According to HISS, Ga₅N₂As₂Sb (R3m) has a theoretical energy gap of 0.00 eV. According to HSE, ordered HgSe₀.₆Te₀.₄ (R3m) (in the unit cell of Cd₅Se₃Te₂) has a theoretical energy gap of 0.00 eV. According to DFT-LDA, ZrSn (P4/mmm) has a theoretical energy gap of 0.00 eV. According to HSE03, NbMoGe₂Si₂ (Amm2) has a theoretical energy gap of 0.00 eV. According to TM, Sr₂CdSe₃ (Immm) has a theoretical energy gap of 1.70 eV. At the GGA-PBEsol level, MgCd₂Zn₃O₆ (P3m1) (remark: doubtful: the gap is so narrow that the bands may be crossed or inverted) shows a theoretical energy gap of 0.09 eV. At the r²SCAN level, HgGaAlTe₃Se (P1) shows a theoretical energy gap of 1.18 eV. According to r2SCAN+rVV10+SOC, Sr₃PbO₄ (Amm2) ((100)-plane biaxial strain: +3%) has a theoretical energy gap of 1.74 eV. At the LC-ωPBE level, K2NaLiTe2 (P-4m2) shows a theoretical energy gap of 7.73 eV. According to HSE, TiNbP₂ (R3m) (in the unit cell of ScNbP₂) has a theoretical energy gap of 0.00 eV. According to HISS, HfIn₂Ga (I-4m2) has a theoretical energy gap of 0.00 eV. At the HSE level, MoPt₈ (I4/mmm) shows a theoretical energy gap of 0.00 eV. At the SCAN0 level, SnClI (Pnma) shows a theoretical energy gap of 4.00 eV. At the GGA-PBEsol level, AlTaO₄ (P2/c) shows a theoretical energy gap of 3.62 eV. According to HSE, Li₂AgPSeS₃ (Cm) has a theoretical energy gap of 2.98 eV. According to r²SCAN, Pb₃Zn₂S₂Te₃ (Cm) has a theoretical energy gap of 1.07 eV. According to HSE, ε-FeSi (P213) has a theoretical energy gap of 1.47 eV. Experiment gives it a band gap of 0.06 eV (B20 cubic chiral, single crystal, electrical resistivity). At the HSE level, CuAl₂AsS₂ (I-4m2) shows a theoretical energy gap of 2.02 eV. According to HISS, ordered InSbTe₀.₅Se₂.₅ (Pm) has a theoretical energy gap of 0.74 eV. At the DFT-LDA level, Rb₂NaP (P6₃/mmc) ((0001)-plane biaxial strain: +0.75%) shows a theoretical energy gap of 0.35 eV. According to HSE, TlInPd₂F₆ (Fm-3m) has a theoretical energy gap of 0.00 eV. According to GLLB-SC, CsSiS₃ (P-1) (under uniaxial strain of +1.5% in the [100] direction) has a theoretical energy gap of 4.14 eV. According to evGW@r2SCAN, ordered Ga₀.₅Al₁.₅NP (Pm) (under uniaxial strain of +1.5% in the [001] direction) has a theoretical energy gap of 2.03 eV. According to GGA-PBEsol, Cs2NaIrCl6 (P-3m1) has a theoretical energy gap of 2.03 eV.